Computed values

formula & space group & system & functional & volume [Å³ per atom] & measured \\
\hline
Ni$_{3}$Si & Pm$\bar{3}$m & -0.8% uniaxial deformation along [111] & GFN1-xTB (tight binding) & 12.6 & - \\
Al6PN5 & P31m & - & PBEsol & 11.7 & - \\
alpha-N$_{2}$SZr$_{2}$ & - & +1.5% equibiaxial strain in (0001) & CHGNet 0.3.0 (machine-learned potential) & 15.2 & unstrained N2SZr2 (P-3m1): volume 14.43 Å³/atom (diffraction) \\
PtRhRu$_{2}$ & P4mm & - & r2SCAN & 14.0 & - \\
antiperovskite Ti3InC & Pm-3m & - & PBEsol & 14.8 & - \\
ZrRuPtSi2 & I-4m2 & - & PET-OMat-S (machine-learned potential) & 15.8 & - \\
GaSb-I & - & -3.6% equibiaxial strain in (001) & r2SCAN & 27.6 & - \\
fcc Al & - & -0.8% equibiaxial strain in (111) & EAM (force field) & 16.5 & unstrained Al (Fm-3m): volume 16.60 Å³/atom (diffraction) \\
SiVW & F$\bar{4}$3m & - & r2SCAN & 17.0 & - \\
B2 AgSc & Pm$\bar{3}$m & - & LDA & 18.5 & volume 19.86 Å³/atom (diffraction) \\
zinc-blende BeTe & - & - & MS2 & 22.2 & - \\
fluorite-type AuGa$_{2}$ & - & - & PET-OMat-S (machine-learned potential) & 19.8 & volume 18.57 Å³/atom (diffraction) \\
AlBAs2 & R3m & - & PET-OMAD-S (machine-learned potential) & 18.2 & - \\
fluorite CdF$_{2}$ & - & - & PBEsol & 13.0 & volume 13.03 Å³/atom (diffraction) \\
rock-salt CdO & - & +1.5% equibiaxial strain in (111) & PBE+D3(BJ) & 13.6 & unstrained CdO (Fm-3m): volume 12.95 Å³/atom (diffraction) \\
Al$_{2}$MoN$_{2}$Zr$_{3}$ & P3m1 & - & r2SCAN & 15.5 & - \\
PdRuSi$_{2}$ & P4/mmm & - & PBE & 13.5 & - \\
CsCl-type AlRh & - & - & AM05 & 13.1 & - \\
ordered AlSb$_{0.25}$As$_{0.75}$ & P$\bar{4}$3m & - & PBEsol & 24.4 & - \\
PtCuAl3 & P3m1 & - & LDA & 15.1 & - \\
MgSe$_{3}$Zn$_{2}$ & I$\bar{4}$m2 & - & PBEsol & 23.6 & - \\
Au & Fm-3m & +2% biaxial strain in the (001) plane & EAM (force field) & 17.1 & unstrained Au (Fm-3m): volume 16.96 Å³/atom (diffraction) \\
fluorite-type H$_{2}$Lu & Fm$\bar{3}$m & - & r2SCAN & 10.4 & volume 10.62 Å³/atom (diffraction) \\
GaInN$_{3}$Sc & P3m1 & - & PET-MAD-S 1.6 (machine-learned potential) & 11.0 & - \\